When Al₂HgPo₄ (I4̄, No. 82) (+2% biaxial strain in the (001) plane) is calculated with PET-MAD-S 1.6+D3(BJ) (machine-learned potential), the volume is 35.3 Å³/atom.

When CClN (Pmmn, No. 59) (at 1.5 GPa) is calculated with r2SCAN+D3(BJ), the volume is 17.4 Å³/atom. Measurements on CClN (Pmmn) at ambient pressure find a volume of 21.63 Å³/atom (diffraction).

We ran r²SCAN on N-niobia (C2/m, No. 12) (-1.5% biaxial strain in the (100) plane) and found that its volume is 13.9 Å³/atom. Experimentally, unstrained Nb2O5 (C2/c) has a volume of 11.91 Å³/atom (diffraction).

When C₄H₁₂I₄N₂ (P1̄, No. 2) (at 3 GPa) is calculated with r2SCAN+rVV10, the volume is 12.3 Å³/atom. In the lab, C4H12I4N2 (P-1) at ambient pressure shows a volume of 14.31 Å³/atom (85 K, diffraction).

When Pd₅Fe (R32, No. 155) is calculated with r²SCAN, the volume is 14.7 Å³/atom.

When Cu₄Co₃ (R3m, No. 160) is calculated with GGA-PBEsol, the volume is 10.9 Å³/atom.

When Mo₃Si₄C₇ (R3m, No. 160) (at 7.5 GPa) is calculated with GGA-PBEsol, the volume is 10.9 Å³/atom.

We ran r²SCAN on LaYScGaC (Pmmm) and found that its volume is 22.9 Å³/atom.

We ran LDA on rock-salt germanium monoselenide (Fm3̄m, No. 225) (at 2 GPa) and found that its volume is 20.4 Å³/atom. Experiment gives GeSe (Pnma) at ambient pressure a volume of 22.91 Å³/atom (diffraction).

When BiBaSeS (R3m, No. 160) is calculated with PET-OMat-S (machine-learned potential), the volume is 31.3 Å³/atom.

When Sr2Zn2As3 (C2/m) is calculated with r²SCAN, the volume is 24.0 Å³/atom. When Sr2Zn2As3 (C2/m) is measured, the volume is 23.86 Å³/atom (173 K, diffraction).

We ran HSE on Ag₂B₂S₃Se (P1, No. 1) (P1 order with 40% unlike pairs) and found that its volume is 16.8 Å³/atom.